Simulation summary

## NbCd$_3$ (space group Pm$\bar{3}$m, cubic)
PET-OMAD-S (machine-learned potential) results
incompressibility: 108 GPa

## hexagonal LiO (space group P63/mmc)
HSE06 results
calculated band-gap energy: 4.23 eV
experimental value: optical gap 3.0 eV (powder, 295 K, UV/Vis diffuse reflectance)

## LuAg$_2$ (space group I4/mmm, tetragonal)
r2SCAN results
ρ(300 K): 7.6 uOhm cm

## PtSi$_4$C$_4$Sn (space group P3m1, trigonal), +1.5% biaxial strain in the (11-20) plane, other dimensions held
PBEsol results
remark: without LO-TO splitting
top zone-centre optical mode: 855 cm^-1

## TiNb2WN4 (space group P3m1)
SCAN+rVV10 results
density of states within about 0.2 eV of the Fermi energy: 0.270 states/eV per atom

## In$_2$AlGaSe$_4$ (space group P1, triclinic)
PBEsol+D3(BJ) results
remark: doubtful: it includes the strain energy of another functional's geometry
E$_f$: -0.43 eV per atom

## V$_3$WSi$_2$C$_2$ (space group P3m1, trigonal), on the lattice of V3WAl2C2
r2SCAN results
nearest-neighbor distance averaged over all atoms: 2.215 Å
avg. NN distance at the Si site (12 neighbors): 2.808 Å

## Ru$_3$Al (space group Fm$\bar{3}$m, cubic)
PBEsol+DMFT results
largest persistent d-electron local moment in the paramagnet: 0.774 μ_B
largest equal-time local magnetic moment of any d shell: 1.737 μ_B
quasiparticle mass enhancement 1/Z: 1.804

## B2 PdCu (space group Pm-3m), -1.5% biaxial strain in the (111) plane, other dimensions held
HSE06 results
lowest optical phonon frequency at Γ (imaginary shown as negative): 211.5 cm^-1

## ZnSiF$_6$ (space group Fm$\bar{3}$m, cubic)
r2SCAN results
crystal density: 3.404 g/cc
nearest-neighbor distance averaged over all atoms: 1.729 Å
unit-cell edge length a: 7.397 Å
avg. NN distance at the Zn site (6 neighbors): 2.010 Å

## Ga4AlAs3N2 (space group C2), at 12 GPa
PBEsol results
remark: without LO-TO splitting
top zone-centre optical mode: 688 cm^-1

## TaNb$_2$VC$_4$ (space group P3m1, trigonal)
HSE06 results
E$_f$: -0.19 eV per atom

## In$_3$AlN$_2$Sb$_2$ (space group Pm, monoclinic)
HSE06 results
E$_f$: -0.13 eV per atom

## Bi2Te3 (space group C2/m)
r2SCAN+D3(BJ) results
crystal density: 7.666 g/cc
nearest-neighbor distance averaged over all atoms: 2.948 Å
unit-cell edge length a: 15.73 Å
b-axis lattice constant: 4.321 Å
c-axis length: 10.24 Å
lattice angle β of the conventional cell: 94.56 °
experimental value: Bi2Te3 (trigonal, R-3m): density 7.86 g/cm³

## laitakarite (Bi$_4$Se$_3$) (space group R$\bar{3}$m, rhombohedral), -4.5% uniaxial strain along [1-100]
r2SCAN+D3(BJ) results
remark: without LO-TO splitting
top zone-centre optical mode: 173 cm^-1

## TiOsIn2 (space group F-43m)
LAK results
atomic volume: 18.3 Å3/atom